Calculated properties

rhombohedral Y₃MgSr₃S₈ (R3̄m) / DFT (r2SCAN) / cell parameter a: 7.958 Å / c-axis length: 20.43 Å
cubic AlCr₆P (Pm3̄), point defect Cl_P, 1-in-4 replacement / DFT (r2SCAN) / cell parameter a: 4.502 Å / average distance from the dopant site to its 12 nearest neighbors: 2.544 Å / ΔV_atom/V_atom: 0.632 %
cubic SnCaF₆ (Fm3̄m), point defect Ga_Sn, 1-in-4 replacement / DFT (r2SCAN) / cell parameter a: 8.408 Å / average distance from the dopant site to its 6 nearest neighbors: 1.899 Å / ΔV_atom/V_atom: -1.303 %
tetragonal Fe₄TaHf₃ (P4/mmm) / DFT (r2SCAN) / cell parameter a: 3.108 Å / c-axis length: 12.48 Å / mass density: 12.95 g cm⁻³ / average distance from each atom to its closest neighbor: 2.680 Å / min. internuclear distance: 2.643 Å
monoclinic HgCu₂SiSTe₃ (Cm), point defect Sb_Te (site 1 of 2), 1-in-12 replacement / DFT (r2SCAN) / cell parameter a: 8.479 Å / b: 8.465 Å / c-axis length: 7.076 Å / average distance from the dopant site to its 4 nearest neighbors: 2.614 Å / ΔV_atom/V_atom: -0.120 %
La3RhPt2In3 (P31m) / DFT (r2SCAN) / cell parameter a: 7.771 Å / c-axis length: 4.099 Å
Pd3In (Pm-3m), Cu substituting for In, 12.5% Cu / DFT (r2SCAN) / cell parameter a: 3.981 Å / average distance from the dopant site to its 12 nearest neighbors: 2.775 Å / ΔV_atom/V_atom: -1.398 %
CaThBr6 (Pmma), Ce substituting for Th, 25% Ce / r2SCAN+D3(BJ) / cell parameter a: 9.082 Å / b: 4.214 Å / c-axis length: 12.16 Å / average distance from the dopant site to its 8 nearest neighbors: 2.947 Å / ΔV_atom/V_atom: -0.506 %
Ba2Al8SeS13 (P1) / hybrid DFT (HSE06) / cell parameter a: 5.944 Å / b: 6.264 Å / c-axis length: 15.02 Å
trigonal Ta₂Hf₂CN₃ (P3̄m1) / DFT (r2SCAN) / cell parameter a: 3.077 Å / c-axis length: 10.91 Å / mass density: 14.34 g cm⁻³ / average distance from each atom to its closest neighbor: 2.234 Å / min. internuclear distance: 2.221 Å
hexagonal InZr₂N (P6₃/mmc) / DFT (r2SCAN) / cell parameter a: 3.290 Å / c-axis length: 14.92 Å [lab value: a = 3.27, c = 14.83 Å (MAX phase)]
cubic CoAl₁₅Ir₁₆ (Fm3̄m) / DFT (r2SCAN) / cell parameter a: 11.96 Å
monoclinic Ca₅As₄P₄ (C2/m) / DFT (r2SCAN) / cell parameter a: 7.039 Å / b: 12.19 Å / c-axis length: 7.624 Å
Pd16Al15Ir (R3) / DFT (r2SCAN) / cell parameter a: 13.72 Å / c-axis length: 8.515 Å
monoclinic Ta₂Te₃ (C2/m) / r2SCAN+D3(BJ) / cell parameter a: 14.60 Å / b: 3.514 Å / c-axis length: 12.24 Å / mass density: 9.415 g cm⁻³ / average distance from each atom to its closest neighbor: 2.797 Å / ∠(a, c) of the conventional cell: 123.2 deg [lab value: b = 3.5, c = 12.237 Å (powder, Guinier X-ray diffraction, on the paper's own axes)]
orthorhombic Cu₃PS₂Se₂ (Pmn2₁), point defect I_Se (site 1 of 2), 1-in-8 replacement / DFT (r2SCAN) / cell parameter a: 7.392 Å / b: 6.660 Å / c-axis length: 6.249 Å / average distance from the dopant site to its 4 nearest neighbors: 2.685 Å / ΔV_atom/V_atom: 2.808 %